Simulation summary

Task: estimate the r2SCAN+rVV10 result for wurtzite MgSe (P6<sub>3</sub>mc) (no spin).
Answer: formation energy -1.5 eV per atom
Measurements on MgSe (Fm-3m) find a formation enthalpy of -293 kJ/mol (powder, tabulated experimental enthalpy).

Q: What does r2SCAN give for the (10-10) surface plane of hexagonal Au<sub>36</sub>Cs<sub>35</sub> (P-6m2)?
A: The surface formation energy is 0.2 J/m^2.

Task: estimate the r2SCAN+rVV10 result for orthorhombic SnLu<sub>2</sub>O<sub>4</sub> (Immm).
Answer: D<sub>calc</sub> 8.46 g cm⁻³, ΔE vs. competing phases 207 meV atom⁻¹ and atomization energy per atom 6.45 eV per atom

Q: What does r2SCAN+rVV10 give for SnIr2O6 (P42/mnm)?
A: The D<sub>calc</sub> is 9.98 g cm⁻³, the ΔE vs. competing phases is 71 meV atom⁻¹ and the atomization energy per atom is 5.21 eV per atom.